First-principles data

Crystal & Space group & System & Functional & Remark & Result & experiment \\
\hline
h-boron nitride & - & - & DFT-LDA & - & min. optical phonon freq. at Γ (imag. as negative) 53.13 cm^-1 & - \\
W3Mo2Ru & P4/mmm & - & PET-OMAD-S (machine-learned potential) & without LO-TO splitting & highest Γ-point phonon frequency 244 cm^-1 & - \\
KLaTe2 & R-3m & - & r2SCAN+D4 & - & min. optical phonon freq. at Γ (imag. as negative) 87.67 cm^-1; one-third of the trace of the high-frequency dielectric tensor 5.623; static refractive index n(0) averaged over directions 2.371; double refraction (n_e − n_o) -0.351 & - \\
Zn6S5Se & R3m & - & r2SCAN meta-GGA & - & mean atomic volume 20 Å^3/atom & - \\
TaAlCo4 & F-43m & - & DFT (PBEsol) & - & min. optical phonon freq. at Γ (imag. as negative) 26.94 cm^-1 & - \\
HfNb3Ru2Zn2 & I4mm & - & HSE06 hybrid DFT & - & calculated band gap E_g 0.0 eV & - \\
CdI2-type SiS2 & P-3m1 & - & r2SCAN+D3(BJ) & - & heat of formation -0.7 eV/atom & SiS2 (Ibam): formation enthalpy = -250.6 kJ/mol, or -0.8658 eV/atom (298 K) \\
CuSc2InN & P4/mmm & - & DFT (PBEsol) & - & mass per unit volume 6.000 g/cc; average nearest-neighbor distance 2.291 angstrom; unit cell dimension a 4.369 angstrom; cell length c 4.092 angstrom; average Cu-site bond length (2 nearest neighbors) 2.046 angstrom & - \\
Co4Pt2Ni2Al3Si & Fmm2 & - & DFT (PBEsol) & doubtful & magnetic moment 0.1 μ_B/atom & - \\
V4Ni & Fmmm & - & r2SCAN meta-GGA & - & density of states within about 0.4 eV of the Fermi energy 1.246 states/eV per atom; maximum phonon frequency at Γ (simulation cell) 304.6 cm^-1 & - \\
Rb2ScCl5 & P4/mmm & - & SCAN+rVV10 & - & mean atomic volume 31 Å^3/atom & - \\
Mg2AsP3 & C2 & - & DFT (PBEsol) & - & m_e* 0.17 mₑ & - \\
Ca3YPt4Cd2 & C2 & - & HSE06 hybrid DFT & - & mean atomic volume 22 Å^3/atom & - \\
lead scandium niobate (Pb2ScNbO6) & P4/mmm & - & HSE06 hybrid DFT & doubtful: it includes the strain energy of another functional's geometry & heat of formation -2.3 eV/atom & - \\
SrMgSbH & P3m1 & - & HSE06 hybrid DFT & - & calculated band gap E_g 2.0 eV & - \\
La3AlS & Pm-3m & - & HSE06 hybrid DFT & - & bulk modulus 57 GPa & - \\
BTaO4 & F-43m & - & DFT-LDA & doubtful & hole effective mass (harmonic mean over directions) 1.855 mₑ & - \\
Ba2TaSnO6 & P4/mmm & -0.75% strain applied along the [110] axis & DFT (PBEsol) & - & mean atomic volume 14 Å^3/atom & - \\
RbLi2ScSb2 & P-3m1 & - & DFT-LDA & doubtful & m_e* 0.71 mₑ & - \\
copper nitride (Cu3N) & Pm-3m & - & HSE06 hybrid DFT & - & calculated band gap E_g 1.0 eV & band gap = 1.75 eV \\
γ-TaNO & - & - & HSE06 hybrid DFT & - & calculated band gap E_g 3.4 eV & optical gap = 2.15 eV (roughly, at an unstated temperature) \\
ordered BeS0.2Se0.8 & R3m & - & r2SCAN meta-GGA & - & mean atomic volume 17 Å^3/atom & - \\
MgCd3SeTe3 & Cm & - & MACE-MPA-0+D3(BJ) (machine-learned potential) & - & heat of formation -0.5 eV/atom & - \\
In3Al2AsSb4 & R3m & -1.5% biaxial strain in the (0001) plane, other dimensions held & r2SCAN meta-GGA & doubtful: the gap is so narrow that the bands may be crossed or inverted & calculated band gap E_g 0.0 eV & - \\